Calculated properties

At the DFT-PBE level, scandium tantalate (C2/c) shows a volume of 11.3 Å³ per atom.
According to PBE+U, Gd₂RuAgO₆ (P2₁/c) has a volume of 13.4 Å³ per atom.
At the DFT-r2SCAN level, W3Mo2Si10 (Fmmm) shows a volume of 13.4 Å³ per atom.
As measured, unstrained WN2 (R-3m) has a volume of 13.18 Å³/atom (diffraction). At the SevenNet-0 (machine-learned potential) level, tungsten dinitride (P6̄m2) (+1% uniaxial deformation along [11̄00]) shows a volume of 9.7 Å³ per atom.
According to MACE-MPA-0 (machine-learned potential), Fe₁₂Pt₃Pd (I4/mmm) has a volume of 13.1 Å³ per atom.
In experiments on unstrained SnO2 (P42/mnm), the volume is 11.92 Å³/atom (diffraction). At the rigid-ion Morse (force field) level, cassiterite (tin dioxide) (-1.5% uniaxial deformation along [100]) shows a volume of 11.9 Å³ per atom.
At the PET-OMat-S (machine-learned potential) level, TiPdNi2Si8 (Cmmm) shows a volume of 14.9 Å³ per atom.
At the DFT (LDA) level, rock-salt SrTe (Fm-3m) (-2.4% uniaxial strain along [001]) shows a volume of 34.1 Å³ per atom.
According to DFT (LDA), PdNiSi₂ (P2₁) (-2.25% uniaxial deformation along [001]) has a volume of 12.3 Å³ per atom.
At the PET-OMat-S (machine-learned potential) level, Mn₂FeTe₃ (R32) (ε_biax = -0.75% in the (0001) plane) shows a volume of 21.4 Å³ per atom.
According to DFT (LDA), rock-salt BaO (Fm-3m) has a volume of 20.6 Å³ per atom.
At the DFT-PBEsol level, WMoO6 (P4cc) shows a volume of 13.5 Å³ per atom.
According to DFT-PBE, ScLuAl₂O₆ (P3̄m1) has a volume of 10.9 Å³ per atom.
At the DFT-PBE level, SnAs₂S₂Te₂ (I4̄m2) shows a volume of 25.7 Å³ per atom.
Measurements on unstrained NaNO2 (Imm2) find a volume of 13.83 Å³/atom (diffraction). At the PET-OMat-S (machine-learned potential) level, NaNO2 (Imm2) (-3.6% biaxial strain in the (100) plane) shows a volume of 13.5 Å³ per atom.
In experiments on Hf3N4 (I-43d), the volume is 10.75 Å³/atom (diffraction). According to DFT-PBEsol, Th3P4-type hafnium(IV) nitride has a volume of 10.4 Å³ per atom.
At the DFT-PBEsol level, NiAg (R3̄m) (at a pressure of 1.5 GPa) shows a volume of 13.4 Å³ per atom.
Measurements on Au2Bi (Fd-3m) find a volume of 20.87 Å³/atom (diffraction). At the DFT-PBE level, Au₂Bi (P6₃/mmc) shows a volume of 22.5 Å³ per atom.
At the DFT-PBEsol level, Cd₂Hg₂ZnTe₅ (R3m) shows a volume of 33.9 Å³ per atom.
According to DFT-PBEsol, cubic rubidium hexabromostannate (ε_biax = -1.5% in the (110) plane) has a volume of 32.7 Å³ per atom.
Measurements on unstrained MgH2 (P42/mnm) find a volume of 10.27 Å³/atom (diffraction). According to SevenNet-l3i5 (machine-learned potential), α-PbO2-type magnesium hydride (ε_biax = -2% in the (001) plane) has a volume of 9.7 Å³ per atom.
At the DFT-PBEsol level, Si₄GeC₃ (P4̄3m) (ε_biax = +1% in the (001) plane) shows a volume of 12.8 Å³ per atom.
At the DFT-PBEsol level, Cd₂HgZn₃Te₆ (P3m1) (10% unlike-species pairs, P3m1 ordering) shows a volume of 31.1 Å³ per atom.
According to r²SCAN+D3(BJ), ordered AlP₀.₂₅As₀.₇₅ (Pmm2) (ε_biax = +2% in the (001) plane) has a volume of 22.5 Å³ per atom.
According to MACE-MPA-0 (machine-learned potential), ThCr2Si2-type LaCo2P2 (I4/mmm) has a volume of 16.0 Å³ per atom.
In experiments on Na2CO3 (C2/m), the volume is 11.56 Å³/atom (295 K, diffraction). According to MACE-MPA-0 (machine-learned potential), natrite (sodium carbonate) has a volume of 12.2 Å³ per atom.
According to DFT-r2SCAN, TaZrSi2 (R-3m) (+1% biaxial strain in the (0001) plane) has a volume of 18.3 Å³ per atom.
According to DFT-PBEsol, MnMoN₂ (P6̄m2) (ε_biax = -1% in the (112̄0) plane) has a volume of 8.9 Å³ per atom.
According to DFT-PBEsol, PZT 50/50 (P4mm) (ε_biax = +0.8% in the (001) plane) has a volume of 13.5 Å³ per atom.
At the DFT-PBEsol level, Y₂InGaO₆ (P6̄m2) shows a volume of 13.1 Å³ per atom.
When InSb (F-43m) is measured, the volume is 33.85 Å³/atom (diffraction). At the r²SCAN+D3(BJ) level, wurtzite InSb (P63mc) shows a volume of 34.7 Å³ per atom.
In experiments on WO2 (P21/c), the volume is 11.09 Å³/atom (diffraction). At the DFT-PBE level, rutile tungsten dioxide (P4₂/mnm) shows a volume of 11.3 Å³ per atom.